orthorhombic Sn₂PbO₃ (space group Pmmn), sheet, 1L / LDA / ionization potential 5.15 eV
rhombohedral Ga₂NAs (space group R3m), Sb dopant on an As site (Sb_As), 1 in every 7 substituted / GGA-PBEsol / density of states within about 0.4 eV of the Fermi energy 0.173 states/eV per atom
orthorhombic ZrGeSi (space group F222), (110) facet, 8.9 Å thick film / GGA-PBE (remark: doubtful: it includes the strain energy of another functional's geometry) / specific surface energy 1.81 J/m2
hexagonal Pb₃La₅ (space group P6₃/mcm), Cd dopant on a Pb site (Cd_Pb), with 16.7% cadmium / GGA-PBE / density of states within about 0.4 eV of the Fermi energy 1.268 states/eV per atom
rutile titania, (100) facet, 4.6 Å thick film / GGA-PBE / ionization potential 7.96 eV [measured: TiO2 (P42/mnm): ionisation energy 8.2 eV ((110) face)]
monoclinic ordered AlP₀.₆As₀.₄ (space group Cm), neutral missing As atom (v_As) (site 2 of 2), 30-site supercell / PBE0 (remark: doubtful) / total spin moment per cell 1 μ_B
tetragonal Cu₂BaAs₂ (space group I4/mmm), (101) facet, 11.8 Å thick film / PBEsol+D3 / calculated electronic band gap 0.00 eV
monoclinic Hf₃CN₂ (space group P2/m), O dopant on a N site (O_N) (site 1 of 3), 1 in every 8 substituted / GGA-PBEsol / lattice parameter along the a axis 5.562 Å / lattice constant b 3.207 Å / length of lattice vector c 7.831 Å / average distance from the dopant site to its 6 nearest neighbors 2.326 Å / ΔV/V (per-atom volumes) 0.137 %
tetragonal BiSr₂ (space group I4/mmm) / PET-OMat-S (machine-learned potential) / enthalpy of formation -0.75 eV per atom
orthorhombic NiCo₄La (space group Cmmm) / GGA-PBEsol / density of states within about 0.4 eV of the Fermi energy 1.317 states/eV per atom / spin polarization P close to the Fermi level -63.72 % / maximum atom-resolved spin moment 1.446 μ_B
rhombohedral Sn₂TiS₃Se₃ (space group R3) / r²SCAN+D3(BJ) / calculated electronic band gap 0.29 eV
orthorhombic thallium(I) iodide (space group Cmcm), sheet, 1L / HSE06@PBE / calculated Eg^dir 3.398 eV [measured: bulk TlI (Cmcm): band gap 2.8 eV]
rock-salt titanium mononitride, C dopant on a N site (C_N), 1 in every 16 substituted / r²SCAN / density of states within about 0.4 eV of the Fermi energy 0.393 states/eV per atom
TaVN2 (space group P-6m2), (11-20) surface, 5.7 Å film / SevenNet-0 (machine-learned potential) / specific surface energy 1.71 J/m2
orthorhombic NiPtV (space group Imm2), (010) facet, 5.5 Å thick film / r²SCAN+SOC / density of states within about 0.2 eV of the Fermi energy 1.566 states/eV per atom
Ge3Si (space group R3m), Al substituting for Si, 1 in 7 / GGA-PBEsol / lattice parameter along the a axis 3.975 Å / length of lattice vector c 19.60 Å / average distance from the dopant site to its 4 nearest neighbors 2.466 Å / ΔV/V (per-atom volumes) 0.789 %